Computed values

Ba3O2(O2) in I4/mmm was studied in r2SCAN, where its calculated E_gap equals 1.7 eV.
Within DD-r2SCANH with spin-orbit coupling, Ag2HgBr4 in I-4, tetragonal is found to have a calculated E_gap of 3.1 eV.
Within HSE06+D3, Sr2H2S3 in P-3m1, trigonal is found to have a calculated E_gap of 3.8 eV.
NaMgSb in P4/nmm, tetragonal was studied in GW (G0W0@r2SCAN), where its calculated E_gap equals 2.1 eV.
Within DD-r2SCANH with spin-orbit coupling, Tl3VO4 in Imm2 is found to have a calculated E_gap of 3.5 eV.
RhAsTe in P213, cubic was studied in HSE06, where its calculated E_gap equals 1.0 eV.
MoOCl4 in I4, tetragonal was studied in HSE06, where its calculated E_gap equals 2.2 eV.
Ca2SnS4 in Cmmm, orthorhombic was studied in HSE06, where its calculated E_gap equals 2.1 eV. Experiment gives Ca2SnS4 (orthorhombic) a band gap of 2.32 eV.
K2PdS2 in Immm was studied in HSE06, where its calculated E_gap equals 2.3 eV.
RbGeI3 in Cc was studied in HSE06, where its calculated E_gap equals 2.6 eV.
CsZnAs in P63/mmc, hexagonal was studied in DD-RSH-CAM with spin-orbit coupling, where its calculated E_gap equals 1.2 eV.
TlF in Cmcm, orthorhombic was studied in r2SCAN+rVV10, where its calculated E_gap equals 2.9 eV.
Within r2SCAN+rVV10, HfS2 in I41/amd, tetragonal is found to have a calculated E_gap of 0.8 eV. In the lab, HfS2 (CdI2-type layered hexagonal, P-3m1) shows a band gap of 2.01 eV (single crystal, 300 K, optical absorption).
LiCaN in F-43m was studied in HSE06, where its calculated E_gap equals 3.4 eV.
Be7P2Se4 in P63/mmc, hexagonal was studied in r2SCAN+rVV10, where its calculated E_gap equals 1.7 eV.
Tb2MnN3 in Immm, orthorhombic was studied in r2SCAN (remark: 4f levels left out), where its calculated E_gap equals 0.1 eV.
alpha-As2Te3 was studied in r2SCAN+rVV10, where its calculated E_gap equals 0.5 eV. In experiments on As2Te3 (C2/m), the band gap is 1.0 eV (monoclinic, 0 K).
Li4CuSbO5 in C2/m, monoclinic was studied in DD-r2SCANH with spin-orbit coupling, where its calculated E_gap equals 4.6 eV.
Within r2SCAN, LiMgAgIn in F-43m, cubic is found to have a calculated E_gap of 0.0 eV.
Within optB86b-vdW, SbAsTe3 in P3m1 is found to have a calculated E_gap of 0.3 eV.
Within r2SCAN+rVV10, SrAu4Zn in Cmmm, orthorhombic is found to have a calculated E_gap of 0.0 eV.
Li2CuAl2 in I41/amd was studied in PBE, where its calculated E_gap equals 0.0 eV.
Within DD-r2SCANH, layered LiCoO2 in R-3m, rhombohedral is found to have a calculated E_gap of 4.4 eV.
Sr3O2(O2) in Cm, monoclinic was studied in DD-r2SCANH with spin-orbit coupling, where its calculated E_gap equals 6.4 eV.